DFT results

crystal & symmetry & method & result & expt. \\
\hline
monoclinic Ho$_5$O$_{12}$Tc$_2$ & C2/m, #12 & r2SCAN & distance to the next valence band of its spin 0.06 eV & - \\
cubic IrPSe & P2$_1$3, #198 & r2SCAN & electron density of states mass 0.64 m_e; effective density of conduction states at 300 K 1.3e+19 per cm³; distance to the next conduction band 0.56 eV; hole mass 0.55 m_e; hole density of states mass 2.9 m_e; effective density of valence states at 300 K 1.2e+20 per cm³ & - \\
rhombohedral Ba$_3$O$_9$Y$_4$ & R32, #155 & HSE06 & theoretical band gap 4.8 eV & Ba3O9Y4 (R3): band gap = 5.59 eV (powder, diffuse reflectance) \\
hexagonal Al$_3$Sb$_3$Ti$_{10}$ & P$\bar{6}$2m, #189 & r2SCAN & electrons per atom (filled shells, Sb 5p) 3.7; band centre from the Fermi level (filled shells, Sb 5p) -4.00 eV & - \\
Sc2CoPt3Si4 & P-4m2 & r2SCAN & shear modulus 61.3 GPa; Young's modulus 163 GPa; Poisson ratio 0.33; density 9.03 g/cm³; hydrostatic bulk modulus 156 GPa; universal anisotropy index 0.32 & - \\
rhombohedral In$_3$Pd$_3$Zn & R$\bar{3}$m, #166 & r2SCAN & formation energy -0.5 eV/atom & - \\
triclinic BiS$_2$V & P$\bar{1}$, #2 & r2SCAN & volume 22 Å³/atom & - \\
monoclinic Fr$_2$S$_3$U & C2/m, #12 & r2SCAN+rVV10 & effective density of valence states at 300 K 4.8e+20 per cm³; distance to the next valence band of its spin 0.00 eV; distance to the valence top of the other spin 1.11 eV & - \\
CrMnPtZn & F-43m & r2SCAN+SOC & orbital moments (spins along a, Cr) -0.008 μB; orbital moments (spins along a, Mn) 0.017 μB; orbital moments (spins along a, Pt) 0.026 μB & - \\
LaNi2Si & P63/mmc & r2SCAN & mean Bader basin volume (La) 22.5 Å³; mean Bader basin volume (Ni) 15.1 Å³; mean Bader basin volume (Si) 17.2 Å³ & - \\
tetragonal AgBaS$_4$Te$_2$ & I$\bar{4}$2m, #121 & r2SCAN+rVV10 & field gradient Vzz (Te) -70.4 ×10²¹ V/m²; field gradient's asymmetry (Te) 0.00; field gradient Vzz (S) 16.4 ×10²¹ V/m²; field gradient's asymmetry (S) 0.43; quadrupole coupling size (S) 27.6 MHz; highest NQR line (S) 14.2 MHz & - \\
orthorhombic ordered MnAs$_{0.5}$P$_{0.5}$ & Pmma, #51 & r2SCAN & unscreened plasma energy of free electrons 5.21 eV; least unscreened plasma energy over polarisations 4.93 eV; lowest plasmon 19.68 eV; plasmonic quality −ε1/ε2 at 633 nm 0.38; sunlight absorbed by an opaque piece 39 %; daylight through a 10 nm film 36 % & - \\
tetragonal ordered La$_4$As$_{2.5}$P$_{0.5}$ & I$\bar{4}$, #82 & r2SCAN+rVV10 & elastic constant (C11) 130 GPa; elastic constant (C12) 42.7 GPa; elastic constant (C13) 37.4 GPa; elastic constant (C33) 125 GPa; elastic constant (C44) 28.8 GPa; elastic constant (C66) 30.3 GPa & - \\
orthorhombic In$_2$RhSm & Cmcm, #63 & r2SCAN & elastic constant (C11) 136 GPa; elastic constant (C12) 67.6 GPa; elastic constant (C13) 94.3 GPa; elastic constant (C22) 131 GPa; elastic constant (C23) 73.0 GPa; elastic constant (C33) 109 GPa & - \\
orthorhombic LuPt$_2$Th & Amm2, #38 & r2SCAN & quadrupole coupling size (Th) 388 MHz; highest NQR line (Th) 116 MHz & - \\
RbKMg2Bi2 & P4mm & r2SCAN+rVV10 & electron density of states mass 0.10 m_e; effective density of conduction states at 300 K 8.1e+17 per cm³; distance to the next conduction band 0.51 eV; hole mass 0.54 m_e; hole density of states mass 2.3 m_e; effective density of valence states at 300 K 9e+19 per cm³ & - \\